La2O2Br in Cmcm by r2SCAN+rVV10 -> ρ_calc 5.52 g/cc, E_compound − E_competing phases 31 meV/atom, cohesive energy per atom 6.35 eV/atom, density of states at the Fermi energy 0.16 per eV per atom
ZnFe3O6 in R-3 by r2SCAN+U -> ρ_calc 5.39 g/cc, E_compound − E_competing phases 80 meV/atom, density of states at the Fermi energy 0.30 per eV per atom
BaGa2Se6Sn in P1 by HSEsol -> magnetization M 0.00 μ_B/atom
TlZnCl4 in P1 by rev-vdW-DF2 -> calculated E_g 1.18 eV
Cl5NTc2 in Cmcm by DFT (r2SCAN) -> atomic volume 22.1 Å³/atom
Na2NiO2Rb in I4/mmm by DFT (r2SCAN) -> magnetization M 0.17 μ_B/atom
Be4ILa2Os4 in I4/mmm by r2SCAN+rVV10 -> ρ_calc 10.19 g/cc, cohesive energy per atom 5.78 eV/atom, density of states at the Fermi energy 0.51 per eV per atom
cadmium tellurate (CdTeO4) in I41md by r2SCAN+rVV10 -> ΔE_f -1.11 eV/atom
BiCdTe3Tl in P-3m1 by r2SCAN+rVV10 -> calculated E_g 0.78 eV
MnNa2O6Te in R3 by DFT (r2SCAN) -> ΔE_f -1.75 eV/atom
Ag3Cl10Ni2 in C2/m by r2SCAN+U+rVV10 -> atomic volume 22.1 Å³/atom
B2Cu2O5 in P-1 by DFT (r2SCAN) -> shear modulus μ 41 GPa, Young's modulus 106 GPa
Cs3F6Mo in R-3m by DFT (PBE) -> largest site-resolved magnetic moment 1.69 μB, spontaneous magnetization 0.09 T, energy gain of the FM state over the most stable alternative spin configuration 0.0 meV per magnetic atom
UFeSi in Pnma by DFT (r2SCAN) -> ρ_calc 10.77 g/cc, E_compound − E_competing phases -6 meV/atom, cohesive energy per atom 5.29 eV/atom, density of states at the Fermi energy 0.74 per eV per atom
Ca3In2Te4 in P-3m1 by DD-RSH-CAM with spin-orbit coupling -> calculated E_g 0.92 eV
F3O3TeTl in R3 by r2SCAN+rVV10 -> magnetization M 0.00 μ_B/atom
Ti7N8 in Fm-3m by DFT (PBE) -> ρ_calc 4.96 g/cc, E_compound − E_competing phases 10 meV/atom, cohesive energy per atom 6.87 eV/atom, density of states at the Fermi energy 0.35 per eV per atom
B2EuF2O3 in P21 by DFT (r2SCAN) -> atomic volume 11.7 Å³/atom
La2CuRhO6 in R-3 by r2SCAN+rVV10 -> largest site-resolved magnetic moment 0.81 μB, spontaneous magnetization 0.19 T, energy gain of the FM state over the most stable alternative spin configuration 27 meV per magnetic atom
F6HgK2Ni in Fm-3m by r2SCAN+U -> calculated smallest direct gap 2.29 eV
CoFe3Mn2O8 in R-3m by r2SCAN+U -> ρ_calc 5.01 g/cc, E_compound − E_competing phases 53 meV/atom
Se3SnZr in R-3 by hybrid DFT (HSE06) -> calculated smallest direct gap 1.14 eV, calculated band gap in the presence of spin-orbit coupling 0.61 eV; vs measured: Se3SnZr (orthorhombic needle-like phase, Pnma): band gap 1.0 eV (single crystal, 300 K, spectroscopic ellipsometry)
In(OH)2F·H2O in P-1 by r2SCAN+rVV10 -> calculated E_g 4.07 eV
AuCu2Pd2 in P4/nmm by DFT (r2SCAN) -> ΔE_f -0.10 eV/atom
O3-NaO2Ti by hybrid DFT (HSE06) -> largest site-resolved magnetic moment 0.67 μB, spontaneous magnetization 0.00 T, energy gain of the FM state over the most stable alternative spin configuration -26 meV per magnetic atom
CuF4K in Cmc21 by r2SCAN+rVV10 -> atomic volume 13.5 Å³/atom
Gd5Li3Pt3Te9 in P31m by r2SCAN+rVV10 -> ΔE_f -1.27 eV/atom
Cl5KPb in R32 by r2SCAN+rVV10 -> atomic volume 28.4 Å³/atom
CsCl-type AgLa in Pm-3m by DFT (r2SCAN) -> atomic volume 27.8 Å³/atom; vs measured: volume 26.58 Å³/atom (diffraction)
BaEuGd2O5 in Cmcm by DFT (PBE) -> ΔE_f -3.08 eV/atom
NiPtZn2 in P4/mmm by DFT (r2SCAN) -> incompressibility 182 GPa
LiC4N3 in C2/m, no spin by r2SCAN+rVV10 -> ΔE_f 0.13 eV/atom